Q: What does PBEsol give for cubic ZnTe (F-43m)?
A: The cell volume per atom is 28 A^3/atom.
In experiments on it, the volume is 28.08 Å³/atom (diffraction).

Q: What does HSE06 give for hexagonal NiCo2SiGe (P-6m2) (pressure: 12 GPa)?
A: The cell volume per atom is 11 A^3/atom.

Task: estimate the rMS-RPBEl result for tetragonal BeSiN2 (I-42d).
Answer: cell volume per atom 9 A^3/atom
Experimentally, BeSiN2 (Pna21) has a volume of 8.36 Å³/atom (diffraction).

Task: estimate the MS2 result for orthorhombic InGa2P2Sb (Imm2) (-1.5% strain applied along the [010] axis).
Answer: cell volume per atom 24 A^3/atom